Simulation summary

Compound; Symmetry; Functional; Remark; Volume per atom [Å³ per atom]; expt.
PdPb2; I4/mcm; EAM (force field); doubtful: it relaxed to a cell whose proportions differ from the given one's by over 8%; 25.1; volume = 22.95 Å³/atom (diffraction)
layered perovskite LiLaTiO4; -; r²SCAN; -; 12.3; volume = 12.28 Å³/atom (diffraction)
Cs4BiNbBr12; R-3m; PBE; -; 41.7; -
L12 TiPt3; Pm-3m; PBEsol; -; 14.8; volume = 14.80 Å³/atom (diffraction)
rock-salt ZnO; Fm-3m; PBE; -; 10.1; ZnO (P63mc): volume = 11.90 Å³/atom (298 K, diffraction)
TaNO; C2/m; vdW-DF-cx; -; 13.5; volume = 13.51 Å³/atom (diffraction)
WGeSi; Cmcm; PBE; -; 14.6; -
rock-salt SrTe; Fm-3m; PBEsol; -; 36.2; -
Fe2AsI; P-6m2; MACE-MPA-0 (machine-learned potential); -; 19.3; -
Li4WO4; I4/m; PBE; -; 10.5; -
MgHgI4; P21/m; PET-MAD-S 1.6+D3(BJ) (machine-learned potential); -; 40.1; -
NiRh2Te4; Cm; MACE-MPA-0 (machine-learned potential); -; 22.1; -